formula, space group, case, functional, volume [Å³ per atom], experimental value
Sr2ZrTiO6, Fm-3m, -, PET-MAD-S 1.6 (machine-learned potential), 13.0, -
ZnTa2O6, P42/mnm, under uniaxial strain of -2.4% in the [110] direction, DFT (PBE), 11.7, unstrained ZnTa2O6 (Pbcn): volume 11.32 Å³/atom (diffraction)
rhombohedral BN, -, -, rev-vdW-DF2, 8.8, BN (F-43m): volume 5.91 Å³/atom (diffraction)
Au5Ni3Sn8, P-3m1, -, DFT (PBEsol), 19.9, -
Na2SnMoO6, R-3, -, DFT (PBEsol), 11.7, -
Pt3Fe, P4/mmm, +3.6% biaxial strain parallel to (001), DFT (PBE), 15.3, unstrained Pt3Fe (Pm-3m): volume 14.42 Å³/atom (diffraction)
TaNb2Ru9, P4/mmm, under uniaxial strain of -2.4% in the [110] direction, DFT (PBE), 14.6, -
Pt3GeSi, Cmcm, -3% biaxial strain parallel to (001), DFT (PBE), 15.5, -
Sr2HfZrS2O4, I4/m, -, DFT (LDA), 16.3, -
Nd3Co2Ge3, Cmcm, -, DFT (PBE), 20.9, -
InGaP2, P3m1, under uniaxial strain of -1.6% in the [0001] direction, GFN1-xTB (tight binding), 24.0, -
WFeCu2Sb2, P4mm, +3% uniaxial strain along [110], PET-OMat-S (machine-learned potential), 16.8, -